DFT results

lutetium tungsten oxide (LuWO4) [P2/c], +0.8% biaxial strain in the (010) plane | MACE-MPA-0 (machine-learned potential) (remark: without LO-TO splitting) | ω_max(Γ): 697 cm^-1
cobalt nitride (Co4N) [Pm-3m], +1% uniaxial strain along [111] | PBEsol (remark: without LO-TO splitting) | ω_max(Γ): 649 cm^-1
titanium oxide (Ti6O) [P-31m], +3.6% uniaxial strain along [0001], other dimensions held | GFN1-xTB (tight binding) (remark: without LO-TO splitting) | ω_max(Γ): 295 cm^-1
L12 Pd3Sn, +1.2% biaxial strain in the (001) plane | PET-OMat-S (machine-learned potential) (remark: without LO-TO splitting) | ω_max(Γ): 188 cm^-1
potassium titanium ruthenium fluoride (K2TiRuF6) [Fm-3m] | PBEsol (remark: doubtful; without LO-TO splitting) | ω_max(Γ): 498 cm^-1
rubidium silver tin chloride (RbAgSnCl6) [P312], on the lattice of CsAgSnCl6 | r2SCAN (remark: without LO-TO splitting) | ω_max(Γ): 290 cm^-1
wurtzite GaAs [P63mc], +2.25% shear strain between [0001] and [11-20] | HISS (remark: without LO-TO splitting) | ω_max(Γ): 279 cm^-1; vs experiment: GaAs (P63mc): highest zone-centre phonon = 267 cm⁻¹ (nanostructure, Raman scattering at room temperature)
tantalum aluminum gallium germanide (Ta8AlGaGe2) [P422] | PBEsol (remark: without LO-TO splitting) | ω_max(Γ): 423 cm^-1
calcium strontium oxide (Ca2SrO3) [P-3m1] | r2SCAN (remark: without LO-TO splitting) | ω_max(Γ): 504 cm^-1
MgAlGaSnAs4 [I-4] | MACE-MPA-0 (machine-learned potential) (remark: without LO-TO splitting) | ω_max(Γ): 316 cm^-1
CdLa2VO6 [R-3] | HSE06 (remark: without LO-TO splitting) | ω_max(Γ): 709 cm^-1
Cu-Zn-Al compound Cu3ZnAl2 [P4/mmm] | GAM (remark: without LO-TO splitting) | ω_max(Γ): 310 cm^-1